formula & method & volume per atom [Å^3/atom] & experiment \\
\hline
L12 Ni$_{3}$Sn & MS-B86bl & 12.5 & volume 13.03 Å³/atom (diffraction) \\